Calculated properties

| Compound | Space group | System | experiment | Method | Result |
|---|---|---|---|---|---|
| BeGeW2Te6 | P1 | - | - | r²SCAN+rVV10 | volume 26 Å³/atom |
| MnCoB2 | Pmc21 | (021) face | - | r2SCAN meta-GGA | surface energy per unit area 2.4 J/m2 |
| LiCa2BiO | P4/mmm | (112) surface | - | r²SCAN+rVV10 | surface energy per unit area 0.9 J/m2 |
| Ag2ZnSnS3 | Ima2 | - | - | r²SCAN+rVV10 | D_calc 5.61 g/cm^3; energy relative to the most stable decomposition products 55 meV per atom; cohesive energy 3.41 eV atom⁻¹ |
| orthorhombic RbFeO2 | - | - | volume = 16.86 Å³/atom (298 K, diffraction) | r²SCAN+U | volume 17 Å³/atom |
| MnP-type FeAs | Pnma | - | volume = 13.82 Å³/atom (diffraction) | r2SCAN meta-GGA | volume 14 Å³/atom |
| AcVO3 | Imma | - | - | r²SCAN+U | formation enthalpy -3.3 eV atom⁻¹ |
| Gd2ZrO5 | Cmcm | - | - | r2SCAN meta-GGA | formation enthalpy -3.7 eV atom⁻¹ |